With DFT-r2SCAN, we obtain for InGa3O6 (space group Cm) (temperature: 300, carriers: electrons, doping: 19) an AMSET n-type PF_best/PF_worst at 300 K and the optimal doping for the best axis of 1.0, a maximum figure of merit zT under electron doping at 300 K using an assumed lattice thermal conductivity of 0.09, an electron DP constant of 6.4 eV, an electronic dielectric constant supplied to AMSET of 3.9, a relative permittivity ε<sub>r</sub> (static, AMSET input) of 10.9 and a polar phonon effective energy ħω_eff of 61 meV.
Calculations on CaLa<sub>2</sub>C<sub>6</sub> (space group P2<sub>1</sub>/c) (temperature: 300) with Boltzmann equation in PET-MAD, on a structure that the potential relaxed and DFT didn't yield a wave-like tunneling fraction of κ<sub>L</sub> at 300 K from the Boltzmann transport equation with a machine learning potential of 10.30 %, a fraction of the scattering of heat-carrying phonons arising from four-phonon (4ph) processes at 300 K in a Boltzmann transport calculation with a machine learning interatomic potential (MLIP) of 16.7 %, a phonon mean free path at 50% cumulative lattice thermal conductivity at 300 K (BTE, machine-learning potential) of 16.5 nm, a lattice thermal conductivity along the a axis at 300 K from the Boltzmann transport equation with a machine learning interatomic potential of 2.93 W/(m K), a κ<sub>ph</sub>,b (300 K, MLIP + BTE) of 2.11 W/(m K) and a MLIP-based BTE lattice thermal conductivity along c at 300 K of 2.66 W/(m K).
With DFT-HSE06, we obtain for ZnAlAsSe (space group R3m) (carriers: holes) a smallest eigenvalue of the HSE06 hole effective mass tensor of 0.38 m_0, a m<sub>h</sub>* in the heaviest direction (HSE06) of 1.53 m_0, an assured hole density-of-states effective mass (HSE06) of 0.53 m_0, a p-type Fermi surface complexity factor calculated with the HSE06 hybrid functional of 1.1, an assured HSE06 complexity factor for holes of 1.1 and a minimum same-k energy spacing between the topmost valence band and the next near the valence band maximum in HSE06 of 0.08 eV.
Calculations on Be<sub>3</sub>Al<sub>9</sub>C<sub>3</sub>N<sub>7</sub> (space group R3m) with r²SCAN+rVV10 yield a mass per unit volume of 3.10 g/cm^3, a formation energy with respect to competing phases of 40 meV/atom and a cohesive energy E<sub>c</sub> of 5.77 eV per atom.
With DFT-r2SCAN, we obtain for Cu2HgSnTe4 (space group I-42m) a ΔH<sub>f</sub> of -0.19 eV per atom.
With r²SCAN+rVV10, we obtain for As2Te3 (space group P21/c) an atomic volume of 31.6 Å^3/atom. In experiments on As2Te3 (C2/m), the volume is 28.47 Å³/atom (diffraction).
With DFT-r2SCAN, we obtain for the (0001) surface of Li6LaSb3 (space group R-3m) a surface formation energy of 0.49 J/m2.
Calculations on Na<sub>2</sub>W<sub>2</sub>O<sub>7</sub> (space group Cmc2<sub>1</sub>) with DFT-r2SCAN yield an ε<sub>inf</sub> of 4.31, a frequency of the lowest-lying optic mode at the zone centre of 30 cm⁻¹, an ω<sub>max</sub>(Γ) with LO–TO splitting of 973 cm⁻¹ and a mean polar phonon frequency of 75 cm⁻¹.
Calculations on Be<sub>2</sub>ScSbO<sub>6</sub> (space group R-3) with DFT-HSE06 yield a calculated band gap E<sub>g</sub> of 5.84 eV.
With DFT-HSE06, we obtain for RbHg<sub>2</sub>AlTe<sub>4</sub> (space group P3<sub>1</sub>21) a calculated E<sub>g</sub>^dir of 1.85 eV.
With G0W0 from r²SCAN, we obtain for Nd<sub>2</sub>LuGa<sub>5</sub>O<sub>12</sub> (space group I-42d) (remark: 4f levels left out) a smallest direct energy gap from single-shot GW with r²SCAN orbitals and eigenvalues of 5.67 eV and a difference between the direct and fundamental band gaps (G0W0 from r2SCAN) of 0.00 eV.
Calculations on Mg<sub>6</sub>PN<sub>3</sub> (space group Ia-3) with DFT-r2SCAN yield a mass per unit volume of 2.53 g/cm^3, a formation energy with respect to competing phases of 149 meV/atom and a cohesive energy E<sub>c</sub> of 3.56 eV per atom.
With DFT-HSE06, we obtain for NaRhGeO<sub>4</sub> (space group P4<sub>1</sub>22) a calculated E<sub>g</sub>^dir of 3.87 eV.
With Boltzmann equation in PET-MAD, on a structure that the potential relaxed and DFT didn't, we obtain for K2Ba4Sn7Sb2O24 (space group C2/m) (temperature: 300) an average phonon thermal conductivity at 300 K from Boltzmann transport with an ML potential of 3.32 W/(m K), an average isotopically pure lattice thermal conductivity at 300 K (BTE, machine-learning potential) of 3.35 W/(m K), a MLIP-BTE average phonon linewidth normalized by frequency at 300 K of 1.97 %, a wave-like tunneling fraction of κ<sub>L</sub> at 300 K from the Boltzmann transport equation with a machine learning potential of 8.74 %, a fraction of the scattering of heat-carrying phonons arising from four-phonon (4ph) processes at 300 K in a Boltzmann transport calculation with a machine learning interatomic potential (MLIP) of 5.0 % and a phonon mean free path at 50% cumulative lattice thermal conductivity at 300 K (BTE, machine-learning potential) of 26.7 nm.
With DFT-HSE06, we obtain for CaGdTiTaO<sub>7</sub> (space group Imma) a calculated band gap E<sub>g</sub> of 4.57 eV.
With DFT-r2SCAN, we obtain for NiAlGe (space group F-43m) a mass per unit volume of 6.02 g/cm^3, a formation energy with respect to competing phases of 30 meV/atom, a cohesive energy E<sub>c</sub> of 4.46 eV per atom and a total density of states (TDOS) at E<sub>F</sub> of 0.33 per eV per atom.
With Boltzmann equation in r²SCAN, we obtain for Cu3In8GaSe14 (space group P1) (temperature: 300) a r2SCAN direction-averaged lattice thermal conductivity κ<sub>L</sub> at 300 K of 0.83 W/(m K), a 300 K lattice thermal conductivity (LTC) in the lowest-κ direction from r2SCAN Boltzmann transport calculations of 0.79 W/(m K), a κ<sub>ph</sub> anisotropy ratio (max/min, 300 K, r2SCAN-BTE) of 1.13, a mean relative phonon linewidth at 300 K (BTE, r2SCAN) of 3.33 % and a fraction of the phonon thermal conductivity carried by interband tunneling at 300 K (r2SCAN BTE) of 17.96 %.
Calculations on LiGaO<sub>2</sub> (space group Pmc2<sub>1</sub>) with DFT-HSE06 yield a calculated E<sub>g</sub>^dir of 4.94 eV, a mass per unit volume of 4.23 g/cm^3 and a formation energy with respect to competing phases of 8 meV/atom. As measured, LiGaO2 (Pna21) has a band gap of 5.2 eV. As measured, LiGaO2 (orthorhombic, class 2mm, Pna21) has a density of 4.19 g/cm³.
Calculations on Zr<sub>3</sub>Nb<sub>2</sub>N<sub>6</sub> (space group P6<sub>3</sub>/mmc) with DFT-HSE06 yield a mass per unit volume of 6.93 g/cm^3 and a formation energy with respect to competing phases of 71 meV/atom.
Calculations on NaLaFe<sub>6</sub>Pt<sub>2</sub>Sb<sub>24</sub> (space group R-3) with r²SCANh yield a magnetic moment of 0.00 μ_B/atom.
Calculations on D022 TaPt<sub>3</sub> (114) (space group I4/mmm) with DFT-r2SCAN yield an E<sub>vac</sub> − E<sub>F</sub> of 4.86 eV.
Calculations on NaPbP (space group P6<sub>3</sub>mc) with DFT-HSE06 yield a calculated E<sub>g</sub>^dir of 1.00 eV.
Calculations on Bi<sub>2</sub>Sb (021) (space group Pmma) with r²SCAN+rVV10 yield an E<sub>vac</sub> − E<sub>F</sub> of 4.22 eV.
Calculations on ZnGaAl (space group P3m1) with DFT-PBEsol yield an atomic volume of 15.9 Å^3/atom.
Calculations on AgHgCdInS<sub>4</sub> (space group I-4) with DFT-HSE06 yield a calculated band gap E<sub>g</sub> of 1.31 eV.
Calculations on Ge<sub>5</sub>Si (space group Pbam) with DFT-r2SCAN yield a ΔH<sub>f</sub> of 0.04 eV per atom.
With DFT-HSE06, we obtain for BaGeAs<sub>2</sub>O<sub>6</sub> (space group P-3m1) an atomic volume of 16.9 Å^3/atom.
With DFT-HSE06, we obtain for SnSe (space group Ama2) a calculated E<sub>g</sub>^dir of 1.28 eV, a mass per unit volume of 5.90 g/cm^3 and a formation energy with respect to competing phases of 16 meV/atom. Measurements on SnSe (Pnma) find a density of 6.18 g/cm³ (theoretical (fully dense) density). Measurements on SnSe (orthorhombic, Pnma) find a smallest direct gap of 1.2 eV (300 K).
Calculations on AlScMg4Ag2S8 (space group #65) with DFT-r2SCAN yield an atomic volume of 18.0 Å^3/atom.
Calculations on anti-K2NiF4-type Ca<sub>4</sub>Bi<sub>2</sub>O (gap: own, wavelength: 365, period: 100, width: 30, height: 150) with Meep, on r²SCAN with the gap of VASP's r²SCAN yield a wire grid polarizer contrast ratio at 365 nm of 30.7 dB and a WGP transmittance at 365 nm of 65 %.
Calculations on LaAlTeO<sub>6</sub> (space group P312) with DFT-r2SCAN yield a rigidity modulus of 66 GPa and an E-modulus of 172 GPa.
Calculations on Mn<sub>8</sub>FeGe<sub>7</sub>N<sub>16</sub> (space group P-4) with DFT-r2SCAN yield an atomic volume of 11.6 Å^3/atom.